Q: What does r²SCAN give for NaCu3Nb4O12 in Im-3?
A: The volume is 11.0 Å^3/atom.

Q: What does r²SCAN give for W2NiB2 in Immm?
A: The volume is 10.2 Å^3/atom.

Q: What does PBE give for Fe3SnC in Pm-3m?
A: The volume is 11.3 Å^3/atom.

Q: What does r²SCAN give for Ac2HAsO2 in Imm2?
A: The volume is 20.0 Å^3/atom.

Task: estimate the PBE result for CsGdZnTe3 in Cmcm.
Answer: volume 38.2 Å^3/atom
In experiments on it, the volume is 35.98 Å³/atom (153 K, diffraction).

Q: What does r²SCAN+rVV10 give for Ba2PdZn3As4 in P-4m2 (no spin)?
A: The volume is 22.4 Å^3/atom.

Q: What does r²SCAN give for LiSi2BO6 in C2?
A: The volume is 10.6 Å^3/atom.
Measurements on LiSi2BO6 (P21) find a volume of 11.12 Å³/atom (diffraction).

Q: What does r²SCAN+rVV10 give for MnFeSe2 in Pna21?
A: The volume is 23.4 Å^3/atom.

Q: What does r²SCAN+rVV10 give for Sr2CrVO6 in Fm-3m?
A: The volume is 11.2 Å^3/atom.

Task: estimate the r²SCAN result for C2I in Pmma.
Answer: volume 20.5 Å^3/atom

Task: estimate the r²SCAN result for Mg2ZrC2 in P-3m1.
Answer: volume 13.2 Å^3/atom

Q: What does r²SCAN+rVV10 give for Na2Y2CdTe5 in P3m1?
A: The volume is 31.9 Å^3/atom.

Q: What does r²SCAN give for BaCa2Zn3Si3 in P-6m2?
A: The volume is 23.1 Å^3/atom.

Task: estimate the r²SCAN result for ZrAl3-type Pd3Tl in I4/mmm.
Answer: volume 16.5 Å^3/atom

Task: estimate the r²SCAN+rVV10 result for NbOsSb in F-43m.
Answer: volume 19.7 Å^3/atom

Task: estimate the r²SCAN result for Sr2HgGe in Fm-3m.
Answer: volume 29.7 Å^3/atom

Task: estimate the PBE+U result for CoF4 in P21/c.
Answer: volume 15.0 Å^3/atom

Task: estimate the r²SCAN+U result for NiO in P-3m1.
Answer: volume 9.2 Å^3/atom
As measured, NiO (Fm-3m) has a volume of 9.12 Å³/atom (diffraction).

Q: What does r²SCAN give for RuSiP3 in P-1?
A: The volume is 16.0 Å^3/atom.

Task: estimate the r²SCAN+rVV10 result for Ba2ScAlTe5 in Cmc21.
Answer: volume 34.3 Å^3/atom

Task: estimate the r²SCAN+U result for BaFe2O4 in Ama2.
Answer: volume 16.3 Å^3/atom
When BaFe2O4 (Cmc21) is measured, the volume is 15.40 Å³/atom (diffraction).

Q: What does r²SCAN+rVV10 give for Pb2AlBr7 in P31m?
A: The volume is 35.0 Å^3/atom.

Task: estimate the r²SCAN result for Li3MgTaO5 in P-1.
Answer: volume 9.3 Å^3/atom

Q: What does r²SCAN+rVV10 give for Gd4CN2Cl2 in P-3m1?
A: The volume is 19.0 Å^3/atom.